Heusler TiFe2Al: calculated and measured properties

### Lattice constant a
| source | value | notes |
|---|---|---|
| r²SCAN | 5.793 Å | calculated |
| PBEsol | 5.756 Å | calculated |
| expt. | 5.879 Å | - |